Simulation summary

Cs2HfI6 (space group P-3m1) by r2SCAN+rVV10 -> dn_avg/dP 87.85 10⁻³ per GPa, largest stress-optical coefficient 47.6 per TPa, largest longitudinal-mode acousto-optic figure of merit 259.41 10⁻¹⁵ s³/kg, highest value of the Brillouin figure n⁷p²/(ρv) 1472.9 10⁻⁹ m² s/kg
KBrO3 (space group No. 160) by DFT (r2SCAN) -> mass density 3.28 g/cc, energy relative to competing phases 145 meV/atom, E_coh 2.81 eV per atom; vs lab value: density 3.27 g/cm³ (hexagonal, 298 K)
Sr4InGe3 (space group Pmm2) by DFT (r2SCAN) -> E_f -0.7 eV per atom
Pd2PtTl3 (space group No. 66) by DFT (r2SCAN) -> electron-phonon resistivity at 300 K 24 micro-ohm cm
V5OsSi2 (space group No. 115) by PBEsol, harmonic -> minimum PBEsol ω_opt at Γ (< 0 if imaginary) 173 cm^-1, highest zone-centre vibrational frequency in PBEsol neglecting LO–TO splitting 392 cm^-1, lowest phonon frequency at cell-doubling q-points (PBEsol, negative if imaginary) 113 cm^-1, PBEsol minimum phonon frequency ω_min (negative if imaginary, otherwise set to 0) 0 cm^-1, PBEsol highest phonon frequency ω_max 427 cm^-1, average phonon frequency (PBEsol) 267 cm^-1
K2FeGaTe4 (space group No. 121) by hybrid DFT (HSE06) -> theoretical band gap 1.7 eV
ordered Zr0.5Ti1.5SnC (space group No. 156) by r2SCAN, from the optical spectrum -> free-carrier plasma frequency ω_p 4.28 eV
InF3·3H2O (space group No. 7) by r2SCAN+rVV10 -> net magnetization 0.0 μB per atom
Tl4TiO4 (space group I41/a) by DFT (r2SCAN) -> hole effective mass in the heaviest direction 9.51 m_0, VB1–VB2 splitting at the VBM 0.30 eV, minimum energy separation to the next conduction band for states near the CBM 0.05 eV, minimum VB1–VB2 splitting over states near the VBM 0.04 eV, absolute CBM offset between spin channels 0.00 eV, energy separation between the VBM and the opposite-spin valence band edge 0.00 eV
InNbS2 (space group No. 187) by DFT (r2SCAN) -> hyperbolic bandwidth 0.28 eV, chroma C* 6, L* 67, CIELAB red–green component 4, yellowness (b*) -3, minimum ħω_p over polarizations 2.64 eV
NbMoCN (space group P3m1) by DFT (r2SCAN) -> mass density 8.37 g/cc, energy relative to competing phases 90 meV/atom, E_coh 6.78 eV per atom, N(E_F) 0.15 per eV per atom
CoIrP (space group No. 216) by DFT (r2SCAN) -> electron-phonon resistivity at 300 K 5 micro-ohm cm
NdTaO4 (space group P2/c) by DFT (r2SCAN) -> electronic dielectric constant 4.32, frequency of the softest optical mode at the Brillouin-zone center 107 cm^-1, ω_max(Γ) with LO–TO splitting 827 cm^-1, average polar-mode frequency ⟨ω⟩ 232 cm^-1; vs lab value: NdTaO4 (M-type fergusonite, I2/a, C2/c): electronic permittivity 4.57 (ceramic, 300 K, infrared reflectivity fit)
ScC (space group No. 71) by DFT (r2SCAN) -> mean atomic volume 13 Å^3/atom
Na3VSe3S (space group No. 161) by r2SCAN+rVV10 -> mean atomic volume 24 Å^3/atom
YNiSb (space group F-43m) by DFT (r2SCAN) -> mass density 7.05 g/cc, energy relative to competing phases -57 meV/atom, E_coh 4.76 eV per atom